Calculated properties

As measured, CaIrO3 (Cmcm) has a saturation moment per atom of 0.008 μB (polycrystal, 5 K, SQUID magnetometry). When post-perovskite calcium iridate is calculated with BLYP (remark: in its own antiferromagnetic order), the net magnetic moment μ is 0.0 μB/atom. As measured, LiB3O5 (Pna21) has a volume of 8.98 Å³/atom (123 K, diffraction). When LBO (lithium triborate) in Pna2<sub>1</sub>, no. 33 is calculated with optB86b-vdW, the cell volume per atom is 9 Å³/atom. In the lab, Gd5Si3 (P63/mcm) shows a = 8.51, c = 6.39 Å (Mn5Si3 type). When Gd<sub>5</sub>Si<sub>3</sub> in P6<sub>3</sub>/mcm, no. 193 is calculated with rVV10, the length of lattice vector a is 8.599 angstrom and the c-axis length is 6.427 angstrom. In experiments on Ru (P63/mmc), the shear modulus is 172.6 GPa, the Young's modulus is 414 GPa (static), the Poisson's ratio is 0.25 (hcp, 298 K, annealed), the C11 is 563 GPa (hexagonal, single crystal, 298 K), the C12 is 188 GPa and the C13 is 167.9 GPa (hcp, single crystal, 173 K). We ran r2SCANh on hcp ruthenium and found that its G<sub>iso</sub> is 226 GPa, its isotropic modulus of elasticity E is 561 GPa, its ν<sub>iso</sub> is 0.240, its elastic stiffness constant C<sub>11</sub> is 654 GPa, its elastic stiffness constant C<sub>12</sub> is 206 GPa and its elastic stiffness constant C<sub>13</sub> is 197 GPa.